Simulation summary

willemite-II Si3N4 (No. 220), under uniaxial strain of +0.8% in the [001] direction by PBE -> volume 9.8 Å³ per atom; vs lab value: unstrained Si3N4 (P63/m): volume 10.39 Å³/atom (150 K, diffraction)
TaNbN2 (No. 187), -1.5% isotropic strain within the (0001) plane by PBEsol -> density of states within about 0.2 eV of the Fermi level 0.178 states/eV per atom, mean Fermi velocity 4.342 10⁵ m/s, energy relative to the unstrained cell 12.11 meV/atom, mean in-plane stress, positive in tension -12.36 GPa
InBr3, sheet by PBE0@PBE -> electron affinity 3.55 eV
InAlAsSb (No. 156), uniaxial strain ∥ [11-20]: -3%, transverse dimensions constant by LDA -> density of states within about 0.2 eV of the Fermi level 0.061 states/eV per atom, uniaxial stress, positive in tension -2.879 GPa
cubic BaSnO3 (Pm-3m), started as Pm-3m by PBE -> bulk modulus 119 GPa; vs lab value: bulk modulus 178 GPa (cubic perovskite, powder, high-pressure x-ray diffraction)
FeIr3 (No. 221) by optB88-vdW (remark: not the ground state) -> elastic constant C44 187.1 GPa, largest spin moment on one atom 2.713 μB, Poisson's ratio (Hill average) 0.260, longitudinal speed of sound in a polycrystal 5.059 km/s, transverse speed of sound in a polycrystal 2.881 km/s, elastic Debye temperature 394.8 K
CsMgCl3 (No. 194) by PBEsol -> volume 27.5 Å³ per atom
Rh3Cu3Ni2 (No. 166) by PBE -> calculated band gap 0.00 eV
CdHgZn3S5 (R3m), +0.8% biaxial strain in the (0001) plane by PET-OMat-S (machine-learned potential) -> energy relative to the unstrained cell 1.001 meV/atom, mean in-plane stress, positive in tension 0.863 GPa
InMnNb2O8 (No. 15) by PBE+U -> lattice constant a 9.637 Å, lattice constant b 11.70 Å, lattice constant c 5.128 Å, β of the conventional cell 91.60 °
NaBO2 (No. 14) by HSE06 -> calculated smallest direct gap 6.107 eV
W3SnSe5Te3 (No. 6) by LDA -> density of states within about 0.4 eV of the Fermi level 0.280 states/eV per atom